Calculated properties

We ran r2SCAN+D3(BJ) on Br$_3$F (Cmc2$_1$) (2 GPa) and found that its average volume per atom is 24.4 Å³ per atom.
When MgBe$_3$Se$_4$ (P6$_3$mc) is calculated with r2SCAN meta-GGA, the average volume per atom is 19.4 Å³ per atom.
We ran HSE06 hybrid DFT on ScHfRuNi (F-43m) and found that its average volume per atom is 16.2 Å³ per atom.
We ran r2SCAN+SOC on Zr$_4$SbC$_2$As (P-6m2) and found that its average volume per atom is 17.2 Å³ per atom.
Experiment gives unstrained ZnSnAs2 (I-42d) a volume of 25.04 Å³/atom (diffraction). We ran HSE06 hybrid DFT on chalcopyrite ZnSnAs$_2$ (under uniaxial strain of -0.8% in the [001] direction) and found that its average volume per atom is 25.4 Å³ per atom.
We ran DFT (PBEsol) on YNiRh (P-6m2) and found that its average volume per atom is 17.7 Å³ per atom.
We ran rev-vdW-DF2 on ScClI$_2$ (C2/m) and found that its average volume per atom is 35.6 Å³ per atom.
When Na$_2$CuBi (Cmcm) is calculated with PET-MAD-S 1.6 (machine-learned potential), the average volume per atom is 25.5 Å³ per atom.
We ran DFT (PBEsol) on wurtzite BeTe (P6$_3$mc) and found that its average volume per atom is 22.1 Å³ per atom.
When Rb$_2$Li$_2$ThO$_4$ (C2/m) is calculated with DFT (PBEsol), the average volume per atom is 16.9 Å³ per atom.
When Ga$_4$NPAs$_2$ (Pm) is calculated with DFT (PBEsol), the average volume per atom is 18.8 Å³ per atom.
In the lab, Ti3Al (P63/mmc) shows a volume of 16.72 Å³/atom (300 K, diffraction). We ran revTPSS on L12 Ti$_3$Al and found that its average volume per atom is 16.1 Å³ per atom.
We ran r2SCAN meta-GGA on Ti4ZnC2Sb (P-6m2) and found that its average volume per atom is 14.3 Å³ per atom.
When SrMgCdSn$_2$ (F222) is calculated with MS-PBEl, the average volume per atom is 28.4 Å³ per atom.
When Na2HgGeSe4 (I-42m) is calculated with r2SCAN+SOC, the average volume per atom is 24.6 Å³ per atom.
We ran DFT (PBEsol) on Ba$_2$Au$_2$Zn (Immm) and found that its average volume per atom is 28.3 Å³ per atom.